RuIn₃ (P4₂/mnm)
functional: rVV10
average volume per atom: 23.6 Å³/atom

B1 MgS
functional: r²SCAN+D3
static dielectric constant: 13.5
measured: static permittivity = 11 (rock salt)

EuSe₂ (I4/mcm)
functional: AM05
Eu spin magnetic moment m_s: 6.67 μ_B

RbY(TeO₃)₂ (Pnma)
functional: r²SCAN+rVV10
average volume per atom: 17.3 Å³/atom
measured: volume = 17.90 Å³/atom (298 K, diffraction)

TbScO₃ (Pnma), structure from r2SCAN relaxation
functional: DD-r²SCANH
remark: 4f levels left out
theoretical minimum direct band gap: 7.28 eV
measured: TbScO3 (Pnma): band gap = 5.61 eV (film, ellipsometry)

tetragonal TlInSe₂ (I4/mcm), geometry optimized at the r²SCAN+rVV10 level
functional: LC-ωPBE
theoretical electronic band gap: 5.05 eV
measured: band gap = 1.22 eV (single crystal, 300 K, indirect)

rock-salt CsF (Fm3̄m)
functional: LDA
lattice parameter a: 5.812 Å
measured: a = 6.02 Å (293 K)

alpha-GeSe
functional: vdW-DF3-opt2
lattice parameter a: 10.939 Å
b-axis length: 3.882 Å
lattice parameter c: 4.381 Å
measured: a = 10.828, b = 3.834, c = 4.382 Å (orthorhombic Pnma, 300 K, Pnma setting, powder XRD, on the paper's own axes)

BaHgS₂ (Pmc2₁)
functional: r²SCAN+rVV10
cohesive energy: 3.68 eV atom⁻¹

PbFCl-type BaClF
functional: r²SCAN0
bulk modulus K: 48 GPa
measured: bulk modulus = 45 GPa (powder, high-pressure X-ray diffraction)

EuZn₂P₂ (P3̄m1)
functional: BEEF-vdW
lattice parameter a: 4.108 Å
lattice parameter c: 6.963 Å
measured: a = 4.087, c = 7.007 Å (300 K, powder XRD)

A15 Cr₃Ga
functional: r²SCAN+rVV10
E_form: 0.00 eV atom⁻¹
measured: formation enthalpy = -47.1 kJ/mol (give or take 0.019, by high-temperature direct synthesis calorimetry)